DFT results

Ni2CuAl3 (space group P4mm), +1.6% uniaxial strain along [001] by PW91 -> density of states within about 0.2 eV of the Fermi energy 0.350 states/eV per atom, strain energy 1.260 meV atom⁻¹, uniaxial stress (+ tensile, − compressive) 1.956 GPa
Fe2PI (space group R3m), on the lattice of Mn2PI by DFT-PBE (remark: doubtful) -> magnetic moment 0.96 μB/atom
GeVCSn (space group Pmm2) by MACE-MPA-0 (machine-learned potential) (remark: doubtful: it relaxed to a cell whose proportions differ from the given one's by over 8%) -> lowest optical-branch frequency at the BZ center (negative for an imaginary mode) 36.57 cm-1
Al2SiO5 (space group C2/c) by DFT (r2SCAN) -> structural energy difference relative to the P-1 form 83.47 meV atom⁻¹
SiGe (space group P3m1), at 1 GPa by GW (G0W0@PBE) -> calculated min. direct gap 1.054 eV
WMoAgAl5 (space group P4/mmm), +1.2% biaxial strain in the (100) plane by EAM (force field) -> V/N 17.2 Å^3/atom
WIrO6 (space group P4/mmm), +1% biaxial strain in the (100) plane by DFT (r2SCAN) -> density of states within about 0.2 eV of the Fermi energy 0.405 states/eV per atom
WMo3Se8 (space group Pmm2), +1.5% biaxial strain in the (010) plane by HSE06@PBE -> calculated min. direct gap 1.634 eV
Al2Ti (space group Fm-3m) by PET-OMat-S (machine-learned potential) (remark: without LO-TO splitting) -> highest phonon wavenumber at q = 0 (without LO–TO splitting) 324 cm-1
GeZr3C3Sn (space group P3m1), at 6 GPa by PET-OMat-S (machine-learned potential) -> V/N 17.6 Å^3/atom
IrCu3Al8 (space group C222), +3% biaxial strain in the (001) plane by DFT (r2SCAN) -> density of states within about 0.4 eV of the Fermi energy 0.392 states/eV per atom, mean in-plane normal stress in the tension-positive convention 5.146 GPa
titanium(IV) oxide (space group P4_2/nmc), on the lattice of HfO2 by GW (G0W0@PBE) -> calculated min. direct gap 3.192 eV [experiment: unstrained TiO2 (anatase, I41/amd): smallest direct gap 3.5 eV]
sodium hexafluorobismuthate (space group Fm-3m), on the lattice of NaSbF6 by GLLB-SC (remark: doubtful: the pseudopotential, basis or grid may have caused an error) -> directionally averaged hole effective mass (harmonic mean) 2.292 m_0
Cd3HgZn2Te6 (space group Cm) by HSE06@PBE -> calculated min. direct gap 1.124 eV
2H-carborundum (space group P6_3mc), +1.5% biaxial strain in the (0001) plane, other dimensions held by CHGNet 0.3.0 (machine-learned potential) (remark: without LO-TO splitting) -> highest phonon wavenumber at q = 0 (without LO–TO splitting) 634 cm-1 [experiment: unstrained SiC (3-layer polytype, F-43m): highest zone-centre phonon 795 cm⁻¹ (Raman)]
BiAlO3 (space group R3m), +1.5% uniaxial strain along [11-20], other dimensions held by PW91 (remark: doubtful) -> electron band mass 0.33 m_0
Heusler TiCo2Sn by DFT-PBE (remark: doubtful) -> density of states within about 0.2 eV of the Fermi energy 0.309 states/eV per atom, DOS spin polarization near E_F 70.41 %
Sr2LuMn3O7 (space group Pmmm) by PBE+U -> calculated E_CBM − E_VBM over the mesh k-points only (may exceed the true E_g, taken as 0 if below 0.1 eV) 0.00 eV
molybdenum(IV) selenide, 2D form, +1.2% uniaxial strain in its plane, at right angles to a shortest lattice vector by HSE03 -> calculated band gap E_g 1.84 eV
cubic PbTiO3 (space group Pm-3m) by DFT-PBEsol -> B_0 191 GPa [experiment: PbTiO3 (tetragonal perovskite, P4mm): bulk modulus 88 GPa (single crystal, Brillouin light scattering)]
BaZn2F6 (space group P-3m1) by HSE06@PBE -> calculated band gap E_g 6.06 eV
In3PAsSb (space group Cm), +2.4% biaxial strain in the (100) plane by SevenNet-l3i5 (machine-learned potential) -> V/N 31.6 Å^3/atom
elemental bismuth-IV, -0.8% biaxial strain in the (001) plane by DFT-PBEsol -> density of states within about 0.2 eV of the Fermi energy 0.563 states/eV per atom, strain energy 1.075 meV atom⁻¹, mean in-plane normal stress in the tension-positive convention -0.582 GPa
CdZnO2 (space group P3m1), +0.5% biaxial strain in the (0001) plane by DFT-PBE -> lowest optical-branch frequency at the BZ center (negative for an imaginary mode) 70.06 cm-1